Simulation summary

formula & symmetry & system & experiment & method & cell volume per atom [Å³/atom] \\
\hline
Rb & Im-3m & +2% uniaxial strain along [001] & unstrained Rb (Im-3m): volume 88.56 Å³/atom (90 K, diffraction) & PET-OMAD-S (machine-learned potential) & 84.8 \\
AgCuS & Cmcm, No. 63 & -1.2% uniaxial strain along [100] & unstrained AgCuS (Cmcm): volume 18.00 Å³/atom (diffraction) & PBEsol & 17.6 \\
In2Ga2Sb3P & R3m, No. 160 & - & - & PBE & 30.9 \\
K4HgP2 & R-3m & - & volume 35.78 Å³/atom (diffraction) & rev-vdW-DF2 & 35.4 \\
CoCu2Au3In6 & P2/m & - & - & PET-OMat-S (machine-learned potential) & 21.1 \\
LaYRu4P4 & C2/m, No. 12 & - & - & PBE & 16.4 \\
Eu2Os5GaSi8 & I4/mmm, No. 139 & - & - & PBE+U & 15.6 \\
AuPb2Sn2 & Ccc2, No. 37 & - & - & r2SCAN & 27.5 \\